Simulation summary

With TASK, we obtain for Ni3Cl5Br (Cm) a calculated band gap of 2.03 eV. Calculations on Sn3GeO8 (Immm) with vdW-DF-cx yield a calculated band gap of 1.04 eV. With HSE06@PBE, we obtain for corundum-type indium sesquioxide (0001) (9.7 Å slab) a calculated band gap of 2.81 eV. Measurements on bulk In2O3 (corundum type, R-3c) find a band gap of 3.0 eV (approximate). Calculations on the (110) surface of Li4NH (I41/a) (5.1 Å film) with RPBE yield a calculated band gap of 1.61 eV. With DFT-PBEsol, we obtain for TiSn2S6 (C2/m) a calculated band gap of 0.00 eV. With GLLB-SC, we obtain for Ag3LiCl4 (Pm-3m) a calculated band gap of 2.54 eV. Calculations on a 2D slab of Bi2Te2Se (R-3m) (layer count 1) with HSE06@PBE yield a calculated band gap of 1.38 eV. Experiment gives bulk Bi2Te2Se (kawazulite, rhombohedral tetradymite-type, R-3m) a band gap of 0.3 eV (single crystal, 295 K, infrared reflectance with Kramers-Kronig analysis). Calculations on Si2GeN4 (010) (P2_1/m) (4.4 Å slab) with HSE06@PBE yield a calculated band gap of 1.94 eV. With HSE06@PBE, we obtain for 4H-stannic sulfide (P6_3mc) a calculated band gap of 1.91 eV. Experimentally, SnS2 (P63mc) has a band gap of 2.22 eV (4-layer polytype, optical absorption). With DFT-PBE, we obtain for InAg3Au (Cm) a calculated band gap of 0.00 eV. Calculations on Cd2ZnMg4O7 (Cm) with DFT-PBEsol yield a calculated band gap of 1.17 eV. With DFT-PBEsol, we obtain for the (100) surface of PbFBr (P4/nmm) (6.2 Å film) a calculated band gap of 2.52 eV. Calculations on L10 PtNi (110) (3.8 Å slab) with WC yield a calculated band gap of 0.00 eV. Experiment gives bulk Pt0.5Ni0.5 (alloy, disordered fcc, Fm-3m) a band gap of 0 eV (a metal, no gap). With HSE06@PBE, we obtain for the (10-10) surface of wurtzite ZnTe (P63mc) (7.4 Å film) a calculated band gap of 2.63 eV. Experimentally, ZnTe (P63mc) has a band gap of 2.3 eV (nanostructure, micro-photoluminescence of single nanowires at room temperature). Calculations on SiGe5N8 (R-3m) with HSE06@PBE yield a calculated band gap of 3.26 eV. Calculations on zinc-blende SiGe (110) (F-43m) (d_slab = 9.9 Å, hydrogen termination) with DFT-PBE yield a calculated band gap of 1.11 eV. Experimentally, Si0.5Ge0.5 (alloy, amorphous) has an optical gap of 1.45 eV (film, hydrogenated a-Si,Ge:H, about 50 at.% Ge, glow discharge, Tauc plot). With PBE+D3(BJ), we obtain for a 2D slab of ZrHfS3Se (Pm) (layer count 1) a calculated band gap of 0.82 eV. Calculations on NbSiC2 (11-20) (R3m) (4.8 Å slab) with r2SCAN+rVV10 yield a calculated band gap of 0.00 eV. With DFT-PBE, we obtain for Cs2GeI6 (111) (Fm-3m) (13.1 Å slab) a calculated band gap of 0.00 eV. With PBE+D3(BJ), we obtain for a 2D slab of tetradymite-type Sb2SeTe2 (layer count 1) a calculated band gap of 0.68 eV. In experiments on bulk Sb2SeTe2 (R-3m), the band gap is 0.34 eV (296 K, optical transmission). With HSE06@PBE, we obtain for the (10-10) surface of InGa5As6 (P31m) (18.2 Å film) a calculated band gap of 1.45 eV. Calculations on a thin film exposing the (110) face of indium monoarsenide (≈9 Å thick, As → Sb substitution at the outermost As sites) with DFT-PBEsol yield a calculated band gap of 0.60 eV. With DFT-PBEsol, we obtain for a thin film exposing the (110) face of potassium fluoride (≈11 Å thick, K → Ag substitution at the outermost K sites) a calculated band gap of 1.94 eV. Calculations on Cd2Sn3O8 (C2/m) with SCAN yield a calculated band gap of 1.72 eV. Calculations on Zn6SeS2Te3 (P31m) with DFT-PBE yield a calculated band gap of 0.32 eV. With HSE06@PBE, we obtain for alpha-quartz silicon(IV) oxide (0001) (P3_221) (5.5 Å slab) a calculated band gap of 5.40 eV. Experiment gives bulk SiO2 (quartz, P3121) a band gap of 9.0 eV (approximate). Calculations on SnGe3O4 (I4mm) with rVV10 yield a calculated band gap of 1.06 eV. Calculations on beta-gallia (100) (C2/m) (18.2 Å slab) with PBE0@PBE yield a calculated band gap of 4.41 eV. In experiments on bulk Ga2O3 (β, C2/m), the optical gap is 4.7 eV (single crystal, (100) face, UV transmission). With r2SCAN+rVV10, we obtain for Bi2SSeTe (R3m) a calculated band gap of 0.34 eV. Calculations on chalcopyrite silver aluminum diselenide (I-42d) with HSE06@PBE yield a calculated band gap of 2.20 eV. In experiments on it, the band gap is 2.55 eV. With DFT-PBEsol, we obtain for the (11-20) surface of WC-type ZrS (P-6m2) (6.9 Å film) a calculated band gap of 0.00 eV. In experiments on bulk ZrS (NaCl type, Fm-3m), the band gap is 0 eV (a metal, no gap). With HSEsol, we obtain for Zn2SeTe (P2) a calculated band gap of 1.34 eV. As measured, ZnSe0.5Te0.5 (alloy, F-43m) has a band gap of 2.12 eV.